Computed values

Calculations on a 2D slab of Bi<sub>2</sub>O<sub>2</sub>ClBr (-1% biaxial strain in its plane) with SevenNet-l3i5+D3(BJ) (machine-learned potential) (remark: without LO-TO splitting) yield a maximum zone-center phonon frequency (no LO-TO splitting) of 540 cm⁻¹. Calculations on RbHf2Cl6 (space group P-31m) with PET-OMat-S (machine-learned potential) (remark: without LO-TO splitting) yield a maximum zone-center phonon frequency (no LO-TO splitting) of 281 cm⁻¹. With r2SCAN meta-GGA, we obtain for Ba2LaBiO6 (space group R-3) (remark: without LO-TO splitting) a maximum zone-center phonon frequency (no LO-TO splitting) of 647 cm⁻¹. With DFT (PBEsol), we obtain for Ca<sub>3</sub>Sn<sub>2</sub>O<sub>7</sub> (space group No. 139) (remark: without LO-TO splitting) a maximum zone-center phonon frequency (no LO-TO splitting) of 767 cm⁻¹. With DFT (PBEsol), we obtain for SiO2 (space group Ia-3d) (-0.75% biaxial strain in the (111) plane) (remark: without LO-TO splitting) a maximum zone-center phonon frequency (no LO-TO splitting) of 1198 cm⁻¹. Experimentally, unstrained SiO2 (rutile (stishovite), P42/mnm) has a highest zone-centre phonon of 967 cm⁻¹ (Raman scattering). Calculations on C<sub>10</sub>H<sub>6</sub>N<sub>2</sub>O<sub>4</sub> (space group No. 2) (at 4.5 GPa) with rVV10 (remark: doubtful: the cell isn't fully relaxed; without LO-TO splitting) yield a maximum zone-center phonon frequency (no LO-TO splitting) of 3228 cm⁻¹. With PET-OMat-S (machine-learned potential), we obtain for Rb<sub>2</sub>KNaCu<sub>2</sub>Sb<sub>2</sub> (space group No. 6) (remark: without LO-TO splitting) a maximum zone-center phonon frequency (no LO-TO splitting) of 234 cm⁻¹. With MACE-MPA-0 (machine-learned potential), we obtain for AlGa (space group No. 166) (remark: without LO-TO splitting) a maximum zone-center phonon frequency (no LO-TO splitting) of 218 cm⁻¹. Calculations on Ru<sub>2</sub>Ni<sub>2</sub>Cu<sub>2</sub>AlGa (space group No. 99) with PET-OMat-S (machine-learned potential) (remark: without LO-TO splitting) yield a maximum zone-center phonon frequency (no LO-TO splitting) of 317 cm⁻¹. Calculations on Li<sub>2</sub>Ga<sub>2</sub>Se<sub>3</sub>Te (space group No. 5) with DFT (PBEsol) (remark: without LO-TO splitting) yield a maximum zone-center phonon frequency (no LO-TO splitting) of 346 cm⁻¹. Calculations on TaCoSi (space group No. 166) with SevenNet-l3i5 (machine-learned potential) (remark: without LO-TO splitting) yield a maximum zone-center phonon frequency (no LO-TO splitting) of 368 cm⁻¹. With DFT (PBEsol), we obtain for HfSiC<sub>2</sub> (space group No. 186) (remark: without LO-TO splitting) a maximum zone-center phonon frequency (no LO-TO splitting) of 815 cm⁻¹. With MACE-MPA-0 (machine-learned potential), we obtain for MgHg<sub>5</sub>Se<sub>6</sub> (space group No. 155) (remark: without LO-TO splitting) a maximum zone-center phonon frequency (no LO-TO splitting) of 240 cm⁻¹. Calculations on TiCu3 (space group Pm-3m) with MACE-MPA-0 (machine-learned potential) (remark: without LO-TO splitting) yield a maximum zone-center phonon frequency (no LO-TO splitting) of 214 cm⁻¹. With r2SCAN+D3(BJ), we obtain for C<sub>10</sub>H<sub>6</sub>N<sub>4</sub>O<sub>4</sub> (space group No. 69) (at 0.5 GPa) (remark: without LO-TO splitting) a maximum zone-center phonon frequency (no LO-TO splitting) of 3217 cm⁻¹. With HSE06+D3(BJ), we obtain for C<sub>5</sub>H<sub>5</sub>BrNO<sub>4</sub>Re (space group No. 2) (at 1 GPa) (remark: without LO-TO splitting) a maximum zone-center phonon frequency (no LO-TO splitting) of 3417 cm⁻¹. Calculations on Pb<sub>2</sub>SnTiO<sub>6</sub> (space group No. 160) with DFT (PBEsol) (remark: without LO-TO splitting) yield a maximum zone-center phonon frequency (no LO-TO splitting) of 775 cm⁻¹. Calculations on Fe<sub>7</sub>Co<sub>3</sub> (space group No. 156) with MEAM (force field) (remark: without LO-TO splitting) yield a maximum zone-center phonon frequency (no LO-TO splitting) of 292 cm⁻¹. With DFT (PBEsol), we obtain for ScMn<sub>2</sub>Ga<sub>4</sub> (space group No. 139) (remark: without LO-TO splitting) a maximum zone-center phonon frequency (no LO-TO splitting) of 299 cm⁻¹. With HSE06 hybrid DFT, we obtain for Ti5Ni3 (space group Im-3m) (remark: without LO-TO splitting) a maximum zone-center phonon frequency (no LO-TO splitting) of 234 cm⁻¹. With SevenNet-l3i5 (machine-learned potential), we obtain for Ti<sub>3</sub>Cu<sub>5</sub> (space group No. 123) (remark: without LO-TO splitting) a maximum zone-center phonon frequency (no LO-TO splitting) of 290 cm⁻¹. With DFT-LDA, we obtain for Fe<sub>3</sub>InCd<sub>2</sub> (space group No. 123) (remark: without LO-TO splitting) a maximum zone-center phonon frequency (no LO-TO splitting) of 240 cm⁻¹. With HSE06 hybrid DFT, we obtain for HfNiSi<sub>3</sub> (space group No. 65) (remark: without LO-TO splitting) a maximum zone-center phonon frequency (no LO-TO splitting) of 520 cm⁻¹. With MACE-MPA-0 (machine-learned potential), we obtain for PbGe<sub>2</sub>SSe<sub>2</sub> (space group No. 44) (remark: without LO-TO splitting) a maximum zone-center phonon frequency (no LO-TO splitting) of 205 cm⁻¹.